According to DFT (PBEsol), SnZrMg2O6 (P4/mmm, No. 123) has a computed direct band gap of 1.023 eV.
At the GW (G0W0 from PBEsol) level, ordered Sc0.5Al0.5N (P4/mmm, No. 123) ((110) plane strained biaxially by -0.8%) shows a computed direct band gap of 1.764 eV.
According to DFT (r2SCAN), Sn3Cd2MgO6 (P4mm, No. 99) (remark: doubtful: the gap is so narrow that the bands may be crossed or inverted) has a computed direct band gap of 0.957 eV.
At the HSE06@PBE level, CdHgPCl (Pmm2) (+2.4% biaxial strain in the (010) plane) shows a computed direct band gap of 1.843 eV.
According to HSE06@PBE, TlInSeTe (Ima2) (-2% biaxial strain in the (010) plane) has a computed direct band gap of 0.638 eV.
At the optB88-vdW level, WK2OF4 (Cmcm, No. 63) shows a computed direct band gap of 0.724 eV.
According to HSE06@PBE, SiO2 (silicon dioxide) (P6_422, No. 181) ((0001) plane strained biaxially by +0.8%) has a computed direct band gap of 7.662 eV. In the lab, unstrained SiO2 (P42/mnm) shows an optical gap of 8.75 eV (single crystal, 290 K, optical absorption threshold).
According to HSE06@PBE, Zn2CdMgO4 (Amm2, No. 38) (uniaxially strained by +1.6% along [010]) has a computed direct band gap of 2.260 eV.